DFT results

According to r²SCAN+rVV10, KBeSb in P6<sub>3</sub>/mmc has a total magnetic moment per atom of 0.00 μB per atom.
At the r2SCAN meta-GGA level, MgAuGa in P-62m shows a total magnetic moment per atom of 0.00 μB per atom.
At the r2SCAN meta-GGA level, Li<sub>3</sub>MnGaO<sub>4</sub> in P-42c shows a total magnetic moment per atom of 0.00 μB per atom.
According to r2SCAN meta-GGA, Mg<sub>2</sub>Ag<sub>3</sub> in C2/m has a total magnetic moment per atom of 0.00 μB per atom.
At the r2SCAN meta-GGA level, CsCu<sub>2</sub>F<sub>7</sub> in P4/mmm shows a total magnetic moment per atom of 0.00 μB per atom.
At the GGA-PBE level, La<sub>2</sub>NBr<sub>3</sub> in Ibam shows a total magnetic moment per atom of 0.00 μB per atom.
According to r2SCAN meta-GGA, Sc<sub>3</sub>Zr<sub>6</sub>In in P2<sub>1</sub>/m has a total magnetic moment per atom of 0.00 μB per atom.
At the r²SCAN+U+rVV10 level, Cs<sub>2</sub>Co<sub>2</sub>O<sub>5</sub> in R32 shows a total magnetic moment per atom of 0.00 μB per atom.
According to r²SCAN+rVV10, Eu<sub>4</sub>P<sub>2</sub>O in I4/mmm has a total magnetic moment per atom of 4.00 μB per atom.
At the r²SCAN+rVV10 level, KMgVO<sub>4</sub> in Cc shows a total magnetic moment per atom of 0.00 μB per atom.
According to r²SCAN+U, Ca<sub>2</sub>Fe<sub>7</sub>O<sub>11</sub> in C2/m has a total magnetic moment per atom of 0.00 μB per atom.
Measurements on FeGaO3 (orthorhombic Pc2_1n, Pna21) find a saturation moment per atom of 0.09 μB (ceramic, 5 K, vibrating sample magnetometry). According to r²SCAN+rVV10, polar corundum FeGaO<sub>3</sub> has a total magnetic moment per atom of 0.00 μB per atom.
According to r²SCAN+rVV10, CaBe<sub>2</sub>(BO<sub>3</sub>)<sub>2</sub> in P-1 has a total magnetic moment per atom of 0.00 μB per atom.
According to GGA-PBE, Rb<sub>3</sub>ScBr<sub>6</sub> in P2<sub>1</sub>/c has a total magnetic moment per atom of 0.00 μB per atom.
According to r²SCANh, KY(CO<sub>3</sub>)<sub>2</sub> in P-6 has a total magnetic moment per atom of 0.00 μB per atom.
According to GGA-PBE, Ca<sub>2</sub>SnP<sub>2</sub>Cl<sub>2</sub> in R-3m has a total magnetic moment per atom of 0.00 μB per atom.